Computed values

1. half-Heusler ScNiSb (space group F-43m): r2SCAN unit cell dimension a 6.077 Å [observed: a = 6.076 Å (half-Heusler, MgAgAs type, 300 K, powder X-ray diffraction)]
2. rhombohedral Ti<sub>3</sub>NbCN<sub>3</sub>(11-20) slab (space group No. 160), 7.6 Å film: revPBE DOS near E<sub>F</sub> (about ±0.2 eV) 0.484 states/eV per atom
3. trigonal Cd<sub>5</sub>HgS<sub>3</sub>Te<sub>3</sub> (space group No. 156): PBE formation energy from the elements -0.42 eV per atom
4. NiAs-type CrSb: MACE-MPA-0 (machine-learned potential) volume per atom 21.2 Å3/atom [observed: volume 19.88 Å³/atom (diffraction)]
5. Mg2Cu3Si (space group P63/mmc), (10-10) surface, 4.3 Å film: AM05 work function 3.39 eV
6. diamond-cubic Ge(0 0 1) slab, 13.0 Å film, hydrogen-capped: HSE03 valence band maximum below the vacuum level 4.90 eV
7. NaMnO2 (space group P-1), neutral Mn vacancy, 24-atom cell: PBE net spin magnetic moment per cell 5 μ_B, largest local spin magnetic moment μ<sub>spin</sub> 3.679 μ_B
8. monoclinic Sb<sub>2</sub>S<sub>3</sub> (space group No. 12): HSE03 computed electronic band gap 1.23 eV [observed: Sb2S3 (orthorhombic, Pnma): band gap 1.7 eV (300 K)]
9. tetragonal LaOH (space group No. 129), N<sub>O</sub> center, 1 in 8: r2SCAN largest local spin magnetic moment μ<sub>spin</sub> 0.520 μ_B
10. monoclinic NbW<sub>2</sub>CN<sub>2</sub> (space group No. 5), V<sub>W</sub><sup>0</sup> center, 24-atom cell: PBEsol DOS near E<sub>F</sub> (about ±0.4 eV) 0.250 states/eV per atom
11. Na3In2CoO6 (space group C2/m): LDA (remark: doubtful) electron band mass 3.65 mₑ
12. monoclinic Co<sub>3</sub>NiCu<sub>2</sub> (space group No. 12): EAM (force field) (remark: without LO-TO splitting) top zone-centre optical mode 308 cm-1